Compound; Symmetry; System; measured; Functional; Remark; Result
Mg2BeSeTe2; Imm2, No. 44; +2.4% (010) biaxial strain; -; HSEsol; -; "calculated E_g^dir 2.591 eV; median energy of optical excitations 5.982 eV"
AlCsTe2; Immm, No. 71; -; -; DSH; -; calculated E_g^dir 3.620 eV
TiCdBaSe4; P21/m, No. 11; -; -; DFT-HSE06; -; calculated E_g^dir 2.527 eV
TaLaMg2O6; R-3, No. 148; +3% uniaxial deformation along [11-20]; -; AM05; -; calculated E_g^dir 4.166 eV
Al2In2SrBaTe8; P422, No. 89; -; -; DFT-HSE06; -; calculated E_g^dir 1.801 eV
Al6PAs2Sb3; Cm, No. 8; -; -; evGW@r²SCAN; -; calculated E_g^dir 1.533 eV
ZnNa2SiSe4; I-4, No. 82; pressure: 6 GPa; -; DFT-HSE06; -; "calculated E_g^dir 3.288 eV; hole effective mass m_h* harmonically averaged over directions 0.471 m₀"
CO2; Pa-3; at 3 GPa; -; DD-RSH-CAM; -; calculated E_g^dir 12.45 eV
GaInNa2Te4; I-42m, No. 121; -; -; DFT (LDA); -; calculated E_g^dir 0.453 eV
Ga2In3BP6; P3m1, No. 156; constrained to the In3Ga2BAs6 lattice; -; r²SCAN0; -; calculated E_g^dir 1.198 eV
Al2Ga2Sc3N7; R3m, No. 160; -; -; DFT-PBEsol; -; calculated E_g^dir 1.252 eV
TiMo2S8; P-3m1; on the lattice of ZrMo2S8; -; HSE06+D3(BJ); -; calculated E_g^dir 0.746 eV
tetragonal GaAgS2; -; +1.6% (100) biaxial strain; unstrained GaAgS2 (I-42d): band gap = 2.56 eV; evGW0@r²SCAN; -; calculated E_g^dir 2.369 eV
Ge4H8N2S2; C2/c, No. 15; -; -; PBE0; -; calculated E_g^dir 4.647 eV
SnGaCuSe4; I-4, No. 82; -; -; GW (G0W0 from HSE06); -; calculated E_g^dir 1.711 eV
TiZr2S2Se4; P3m1, No. 156; +1% (0001) biaxial strain; -; HSEsol; -; calculated E_g^dir 0.848 eV
Al2GeSe; I-42d; -1.6% biaxial strain in the (001) plane; -; MS1; -; calculated E_g^dir 1.835 eV
Al3InSb2As2; R3m, No. 160; -2.25% (0001) biaxial strain, out-of-plane dimension fixed; -; r²SCANh; -; calculated E_g^dir 0.671 eV
NiCoVSi3; R3m, No. 160; +2.25% uniaxial deformation along [1-100]; -; mBJ; doubtful: the gap is so narrow that the bands may be crossed or inverted; calculated E_g^dir 0.835 eV
Ga2ZnSiO6; P-6m2, No. 187; -; -; DFT-HSE06; -; calculated E_g^dir 0.311 eV
Ba4SbAsBr2; I-4m2, No. 119; -; -; r²SCAN0; -; calculated E_g^dir 2.078 eV
Sn4S3Se; Amm2; -; SnS0.75Se0.25 (alloy, orthorhombic, Pnma): smallest direct gap = 1.2 eV (film, UV-Vis transmission); rev-vdW-DF2; -; calculated E_g^dir 0.520 eV
SnRaLiNaS4; I-4, No. 82; constrained to the NaLiRaSnSe4 lattice; -; DFT-HSE06; -; "calculated E_g^dir 3.436 eV; median energy of optical excitations 7.127 eV"
C18H4Cl4As4S4; P-1, No. 2; -; -; r²SCAN+D3(BJ); -; calculated E_g^dir 0.992 eV